Computed values

Within DFT-r2SCAN, Ir substituting for Ni in Ni (Fm-3m) (1 in 27) (remark: doubtful) is found to have a total spin magnetic moment of the cell of 19.43 Bohr magnetons. Within DFT-r2SCAN, MgZn5S3Te3 (Pm) is found to have a lattice constant a of 7.125 angstrom, a b lattice parameter of 4.114 angstrom and a c-axis length of 9.995 angstrom. The (100) surface of theta-Al2Cu (I4/mcm) (12.0 Å film) was studied in r²SCAN+rVV10 (remark: doubtful), where its DOS within ~0.2 eV of E_F equals 0.331 states/eV per atom. Within DFT (LDA), the Pd3Ni (001) surface (C2/c) (t_film = 4.4 Å) is found to have a magnetic moment per atom of 0.46 μ_B/atom. Within DFT (LDA), a Vac_Al^{0} center (4-fold site) in GaAl2B3N6 (Cm) (pure-element reservoirs, 36-atom supercell) (remark: doubtful: it includes the strain energy of another functional's geometry) is found to have a formation energy of 6.20 eV. Within HSE06@PBE, a sheet of Sb2S3 (C2/m) (thickness of 2 layers) is found to have a calculated electronic band gap of 1.69 eV. Experimentally, bulk Sb2S3 (orthorhombic) has a band gap of 1.7 eV (0 K, approximate). Within DFT-PBEsol, a B_i^{0} center in TaSiAs (P4/nmm) ((001)-oriented, in-plane biaxial strain of +1%, supercell size 24 atoms) is found to have a largest host-atom relaxation distance of 0.307 angstrom. Within HSE06@PBE, the ordered Ge0.5Sn0.5O2 (001) surface (P21/c) (t_film = 10.3 Å) is found to have a calculated electronic band gap of 2.68 eV. Ga3Al2P3As2 (Imm2) was studied in SevenNet-l3i5 (machine-learned potential), where its lowest q = 0 optical phonon frequency ν_opt (minus sign if imaginary) equals 63.29 cm⁻¹. Within DFT-PBEsol, wurtzite AlP (P63mc) is found to have a lattice constant a of 3.859 angstrom, a c-axis length of 6.336 angstrom, a ρ of 2.355 g/cc, a mean NN distance of 2.365 angstrom and a minimum interatomic distance of 2.365 angstrom. Experimentally, AlP (zincblende, F-43m) has a density of 2.42 g/cm³ (298 K). Within WC, LiBiO3 (R-3c) is found to have a ΔH_f of -1.19 eV per atom. Within WC, a (0001) film of Mn3Ir (~8 Å thick) is found to have a DOS within ~0.2 eV of E_F of 1.197 states/eV per atom. A neutral Rh-on-Y antisite in YRh2 (Fd-3m) (24-atom cell) was studied in DFT-PBE, where its DOS within ~0.4 eV of E_F equals 0.884 states/eV per atom. Within DFT (LDA), a Vac_Nb^{0} center in TaNbN (P3m1) (27 atoms/cell) is found to have a DOS within ~0.4 eV of E_F of 0.405 states/eV per atom. A (010) slab of lautite (CuAsS) (t_film = 3.8 Å) was studied in DFT-PBE, where its surface energy σ equals 0.30 J/m². Within MACE-MPA-0 (machine-learned potential), a Vac_Hf^{0} center (site 4 of 4) in Hf4S2Se3Te3 (P3m1) (pure-element reservoirs, 36-atom supercell) (remark: doubtful: it includes the strain energy of another functional's geometry) is found to have a formation energy of 4.46 eV. SnSiGe2O8 (P2/m) was studied in DFT-PBE, where its ρ equals 5.827 g/cc, its mean NN distance equals 1.884 angstrom, its lattice constant a equals 4.475 angstrom, its b lattice parameter equals 2.943 angstrom, its c-axis length equals 9.088 angstrom and its interaxial angle β in the conventional cell equals 90.24 degrees. the tetragonal CaWO4 (001) surface (t_film = 5.8 Å) was studied in SCAN, where its conduction band minimum below the vacuum level equals 3.26 eV. Within PBEsol+D3, the ordered MgSe0.4Te0.6 (100) surface (C2/m) (t_film = 18.3 Å) (remark: doubtful: it includes the strain energy of another functional's geometry) is found to have a surface energy σ of 0.64 J/m². Within DFT-r2SCAN, a neutral Al-on-Ga antisite in GaAlSbAs (R3m) (28-atom cell, from the pure elements) is found to have a formation energy of -0.09 eV. Within DFT-HSE06, the (11-20) surface of InAlO3 (R3c) (5.2 Å film) is found to have a conduction band minimum below the vacuum level of 4.41 eV. the Ca2CuO3 (010) surface (Immm) (t_film = 3.8 Å) was studied in DFT-r2SCAN, where its E_vac − E_F equals 4.00 eV. A (110) film of GaBi (thickness ≈ 11 Å, Sb substituted for the outermost Bi) was studied in DFT-PBE, where its E_vac − E_F equals 4.31 eV. Within DFT-PBE, the (10-10) surface of ZrTa2C3 (P-3m1) (5.6 Å film) is found to have an E_vac − E_F of 4.50 eV. Within DFT-PBEsol, Na3Ba3Bi2P (P-6) is found to have a ΔH_f of -0.79 eV per atom. Within DFT-PBE, chalcopyrite CuAlS2 (I-42d) is found to have a cell volume per atom of 18.9 Å³ per atom. As measured, it has a volume of 18.57 Å³/atom (diffraction). the ordered Si0.5Ge0.5O2 (110) surface (I41md) (t_film = 8.6 Å) was studied in DFT-PBE (remark: doubtful: it includes the strain energy of another functional's geometry), where its surface energy σ equals 0.81 J/m². Within DFT-PBE, the ordered Zr0.25Ti0.75O2 (100) surface (Cmmm) (t_film = 9.7 Å) (remark: doubtful: it includes the strain energy of another functional's geometry) is found to have a surface energy σ of 0.75 J/m². ordered Ga0.2Al0.8N (C2/m) was studied in PBE0, where its calculated widest DOS gap near the Fermi level E_F equals 5.390 eV and its calculated E_LUMO − E_HOMO equals 5.390 eV. Within DFT-PBEsol, Cu2ZnSnSe4 (I-42m) is found to have a lattice constant a of 5.672 angstrom and a c-axis length of 11.31 angstrom. Experimentally, it has a = 5.681, c = 11.34 Å (stannite, 300 K). Within MACE-MPA-0 (machine-learned potential), TiAlO3 (R3c) is found to have a lowest q = 0 optical phonon frequency ν_opt (minus sign if imaginary) of 207.6 cm⁻¹. Within DFT-PBEsol, a Se_i^{0} center in Sn3S2Se (P-3m1) (pure-element reservoirs, 24-atom supercell) (remark: doubtful) is found to have a formation energy of 3.00 eV.